crystal	space group	case	experimental value	method	remark	result
IrPd3As8	R-3	-	-	PET-MAD-S 1.6 (machine-learned potential)	-	incompressibility 123 GPa
AgHgS	C2/m	-	-	MACE-MPA-0 (machine-learned potential)	doubtful: it relaxed to a cell whose proportions differ from the given one's by over 8%	incompressibility 15 GPa
(001)-oriented UB₂C surface	Pmma, No. 51	slab thickness = 4.1 Å	bulk UB2C (β, rhombohedral, R-3m): band gap 0 eV (a metal, no gap)	SG4	-	computed energy band gap 0.00 eV
ZrNbTaAu₂	Cmcm, No. 63	-	-	vdW-DF3-opt1	doubtful: it includes the strain energy of another functional's geometry	formation energy from the elements -0.28 eV per atom
GaNbO4	C2/m	Pb substituting for Ga, 1 in 6	-	r²SCAN+rVV10	-	net spin magnetisation per cell 1 μB; maximum spin magnetic moment on a single atom 0.185 μB
ScAlGe	P4/nmm, No. 129	substitutional Hf on the Sc site, 1-in-8 replacement	-	PBEsol	-	substitutional energy 0.28 eV
Ir₂AuZn₄	Cmmm, No. 65	-	-	HSE12	-	electronic density of states near the Fermi level (within about 0.4 eV) 0.204 states/eV per atom
Pt₂BiSbAs₂	P2₁, No. 4	-	-	LDA	-	cell volume per atom 20.3 Å³/atom
Cu2CdGeSeTe3	Cm	-	-	HSE06	-	computed energy band gap 0.74 eV
(112̄0)-oriented PdAuNiSn₂ surface	P3m1, No. 156	slab thickness = 8.7 Å	-	HISS	doubtful: it includes the strain energy of another functional's geometry	E_surf 1.01 J/m2
rhombohedral Al₄C₃	R3̄m, No. 166	substitutional Na on the Al site (1-fold site), x_Na = 6.25%	undoped Al4C3 (R-3m): band gap 2.3 eV (single crystal, optical absorption)	r²SCANh	doubtful: the moment doesn't fit the electron count, so bands are partly filled on this k-mesh	computed widest band gap in the vicinity of the Fermi level 1.716 eV; computed energy gap between occupied and unoccupied states 0.000 eV; net spin magnetisation per cell 0.750 μB; maximum spin magnetic moment on a single atom 0.287 μB
MnCoNiSe3	P21/m	sheet, 1 layer	-	PBEsol+DMFT	-	computed energy band gap 0.00 eV